Calculations on copper(I) oxide (space group R-3m) (+2.4% uniaxial strain along [1-100]) with PET-OMAD-S (machine-learned potential) (remark: without LO-TO splitting) yield a top optical phonon of 715 cm-1. As measured, unstrained Cu2O (cuprite, Pn-3m) has a highest zone-centre phonon of 605 cm⁻¹ (single crystal, infrared reflectance with Kramers-Kronig transformation).